First-principles data

compound & space group & system & method & remark & computed widest DOS gap near the Fermi level E$_{F}$ [eV] & computed HOMO-LUMO gap [eV] & experiment \\
\hline
chalcopyrite CuGaSe2 & I-42d & under -1.6% of biaxial strain in the (001) plane & HSEsol & - & 1.270 & 1.270 & unstrained CuGaSe2 (I-42d): band gap = 1.7 eV (experimental value quoted from Samanta) \\
trigonal InGa$_{5}$N$_{6}$ & P3m1 & - & r²SCAN & - & 1.152 & 1.152 & - \\
rhombohedral ordered KCl$_{0.75}$Br$_{0.25}$ & R$\bar{3}$m & tellurium-for-bromine substitution, on 1 of 4 sublattice sites & PBEsol & - & 2.980 & 0.000 & - \\
molybdenum diselenide & - & iron-for-molybdenum substitution in a sheet, in-plane ε$_{xx}$ = ε$_{yy}$ = +0.5%, 1/12 substitution & PBEsol & - & 0.434 & 0.000 & - \\
Mg5CdO6 & C2/m & - & HSE06@PBE & - & 4.421 & 4.421 & - \\
rhombohedral nickel(II) oxide & R$\bar{3}$m & iron-for-nickel substitution, 1-in-14 doping, with -3% equibiaxial strain parallel to (0001) & revPBE & doubtful: the moment doesn't fit the electron count, so bands are partly filled on this k-mesh & 0.748 & 0.000 & undoped NiO (R-3m): band gap = 3.5 eV (4 K, optical reflectivity) \\
w-boron nitride & P6$_{3}$mc & - & LDA & - & 5.078 & 5.078 & BN (hexagonal, P63/mmc): band gap = 6.0 eV \\
rhombohedral WMoS$_{3}$Se & R3m & bromine-for-selenium substitution, -1.5% biaxial strain in the (0001) plane (indexed on the ordered cell), 1 in 4 & rev-vdW-DF2 & - & 0.551 & 0.000 & - \\
hexagonal ordered Ge$_{1.5}$Si$_{1.5}$N$_{4}$ & P$\bar{6}$ & antimony-for-germanium substitution, on 1 of 6 sublattice sites & r²SCAN+D3(BJ) & - & 2.092 & 0.000 & - \\
monoclinic ordered Ge$_{0.25}$Sn$_{0.75}$O$_{2}$ & P2/m & neutral vacant tin site (site 1 of 2), 48-atom supercell & LDA & doubtful: the moment doesn't fit the electron count, so bands are partly filled on this k-mesh & 0.772 & 0.000 & - \\
tetragonal ordered Sn$_{0.1}$Si$_{0.4}$Ge$_{0.5}$ & I$\bar{4}$m2 & - & LDA & - & 0.253 & 0.253 & - \\
monoclinic zirconium dioxide & - & lanthanum-for-zirconium substitution, on 1 of 8 sublattice sites & PBEsol & - & 3.749 & 0.000 & undoped ZrO2 (P21/c): band gap = 5.5 eV \\